DFT results

Q: What does r2SCAN give for rhombohedral scandium gold carbide Sc2Au2C (R-3m)?
A: The atomic volume is 17.2 A^3/atom.

Task: estimate the optB88-vdW result for ε-FeSi-type nickel monosilicide.
Answer: atomic volume 11.8 A^3/atom
Experiment gives NiSi (Pnma) a volume of 12.10 Å³/atom (diffraction).

Q: What does GFN1-xTB (tight binding) give for SnSi3 (C2/m)?
A: The atomic volume is 24.0 A^3/atom.

Task: estimate the HSE06 result for fluorite calcium difluoride (-2% axial strain in the [110] direction).
Answer: computed direct band gap 9.726 eV
In the lab, unstrained CaF2 (Fm-3m) shows a smallest direct gap of 12.1 eV (far-UV reflectance).

Q: What does HSE06 give for TiPTe (Immm)?
A: The Debye temperature (elastic) is 483.9 K.

Q: What does optB86b-vdW give for tetragonal ordered Mg0.25Zn0.75ZrRh (I4mm) (-1.6% axial strain in the [001] direction)?
A: The computed band gap is 0.00 eV.

Q: What does PBEsol give for monoclinic ordered KC2N2I0.5Br0.5 (C2/m) (remark: doubtful)?
A: The hole effective mass (harmonic mean over directions) is 1.741 m_0.

Q: What does PET-MAD-S 1.6 (machine-learned potential) give for rhombohedral SrBaNF (R3m)?
A: The atomic volume is 20.8 A^3/atom.

Task: estimate the PBEsol result for monoclinic Ca-Co-Zn-Al compound CaCo3ZnAl (P2/m).
Answer: near-Fermi-level density of states (DOS, window half-width ≈ 0.2 eV) 1.078 states/eV per atom, spin polarization near E_F -54.82 %, Hill-averaged shear modulus G_H 59.36 GPa, Young's modulus E in the Hill approximation 150.9 GPa, largest single-site spin moment (m_max) 1.226 Bohr magnetons and Poisson's ratio (Hill) 0.272

Q: What does r2SCAN give for hexagonal Y-Cu-Al compound YCu3Al2 (P6/mmm)?
A: The atomic volume is 15.7 A^3/atom.

Q: What does TASK give for Sc2In3Ga3N8 (P3m1)?
A: The electron effective mass m* is 0.25 m_0.

Q: What does BEEF-vdW give for MgTaZn2 (Fm-3m)?
A: The atomic volume is 16.8 A^3/atom.